* trigonal Au5Ag6Al3 (#156): SevenNet-0 (machine-learned potential) lowest optical phonon at the zone centre (negative if imaginary) 11.39 cm⁻¹
* NbP (I41md), -0.8% biaxial strain in the (001) plane: HSE06 (remark: doubtful: the step to a band edge, which was taken from another method's bands, may not hold here) computed band gap 0.0 eV [expt.: unstrained NbP (I41md): band gap = 0 eV (a metal, no gap)]
* orthorhombic GeSi3 (#42): PBE lattice constant a 3.913 Å, lattice constant b 9.532 Å, lattice constant c 9.648 Å, density 2.895 g/cm³, mean distance to the nearest neighbour 2.383 Å, shortest distance from Ge to its first shell of neighbours 2.409 Å
* tetragonal Al2AsSb (#115): PBEsol transverse speed of sound in a polycrystal 2.890 km/s, elastic Debye temperature 323.7 K
* trigonal TiO2 (#154): r²SCAN0 computed smallest direct gap 6.186 eV [expt.: TiO2 (anatase, I41/amd): smallest direct gap = 3.5 eV]
* monoclinic SiGe5N8 (#6), +2.25% shear strain between [010] and [001]: vdW-DF-cx mean electron mass 0.31 electron masses
* rorisite (CaFCl), +2.4% biaxial strain in the (100) plane: PBE (remark: doubtful) hole mass (harmonic mean over directions) 5.861 m_e
* orthorhombic TiSi2O6 (#21), C222 order with 33% unlike pairs: PBE0 computed band gap 6.3 eV
* orthorhombic TaSbO5 (#65): PET-OMAD-S (machine-learned potential) volume 19 Å³ per atom
* tetragonal Na2CaNI (#123), +3% uniaxial strain along [100], other dimensions held: PBEsol computed band gap 0.0 eV
* monoclinic HfSnO4 (#13): PBEsol density 8.306 g/cm³, mean distance to the nearest neighbour 2.039 Å, lattice constant a 4.822 Å, lattice constant b 5.732 Å, lattice constant c 5.225 Å, β of the conventional cell 91.01 °
* monoclinic In3AlN4 (#6), +3% biaxial strain in the (001) plane, other dimensions held: PBEsol+D3(BJ) (remark: doubtful: the gap is so narrow that the bands may be inverted) mean electron mass 0.05 electron masses